Calculated properties

Task: estimate the PBEsol result for TiNb₅Fe₄Pd₂ in I4/mmm.
Answer: calculated bandgap energy 0.0 eV

Experiment gives unstrained Cu2CdGeSe4 (tetragonal stannite, I-42m) a band gap of 1.2 eV (single crystal, 300 K, optical absorption).
Q: What does HSE06 give for tetragonal copper cadmium germanium selenide (uniaxial ε_[100] = +1.6%, ε⊥ = 0)?
A: The calculated bandgap energy is 0.8 eV.

Task: estimate the vdW-DF3-opt1 result for A15 Nb₃Ir.
Answer: mean density of states in a window of roughly ±0.2 eV centred on EF 0.708 states/eV per atom

Task: estimate the MACE-MPA-0 (machine-learned potential) result for Ag₂CuSiTe₄ in I-42m.
Answer: mean atomic volume 30 Å^3/atom

Task: estimate the PBE0 result for GeH (germanium monohydride) in R-3m (constrained to the SiH lattice).
Answer: calculated bandgap energy 3.1 eV

Q: What does HISS give for ZrNb₃Al₂C₂ in P3m1?
A: The mean density of states in a window of roughly ±0.2 eV centred on EF is 0.312 states/eV per atom.

Task: estimate the r2SCAN result for Ba2MgS2Br2 in I4/mmm.
Answer: unit-cell parameter a 4.967 Å, lattice parameter c 16.71 Å, mass per unit volume 4.213 g/cm3, average nearest-neighbour interatomic distance 2.832 Å and nearest-neighbor distance averaged over Br atoms 3.003 Å

Task: estimate the HSE06 result for ordered Ca₂NCl₀.₅I₀.₅ in P-6m2.
Answer: mean atomic volume 21 Å^3/atom

Task: estimate the r2SCAN+SOC result for MoRu₇ in Cmm2.
Answer: mean atomic volume 14 Å^3/atom

Q: What does r2SCAN give for Zr₅Mo₂ in I4/mmm?
A: The mean density of states in a window of roughly ±0.2 eV centred on EF is 1.471 states/eV per atom.

Task: estimate the PBEsol result for BaCa3ZnTe5 in Cm (remark: doubtful).
Answer: average electronic part of the relative permittivity 7.942 and zero-frequency electronic refractive index (directional average) 2.818

Q: What does LDA give for IrPtGe in F-43m (remark: without LO-TO splitting)?
A: The highest-frequency Γ mode without LO–TO splitting is 259 cm-1.

Q: What does r2SCAN+D3(BJ)-ATM give for ordered In₀.₈Ga₀.₂P in I-4?
A: The electron effective mass m* is 0.09 m_0.

In the lab, BiSb3Te6 (alloy, R-3m) shows a band gap of 0.17 eV (FTIR absorption edge).
Q: What does B1WC give for BiSb₃Te₆ in Cm?
A: The calculated lowest direct bandgap is 0.607 eV.

Task: estimate the MACE-MPA-0 (machine-learned potential) result for CoNi₃Cu₂ in P3m1.
Answer: heat of formation 0.0 eV/atom

Q: What does PBEsol give for TiGeSi in C2/c?
A: The ρ(300 K) is 12 micro-ohm cm.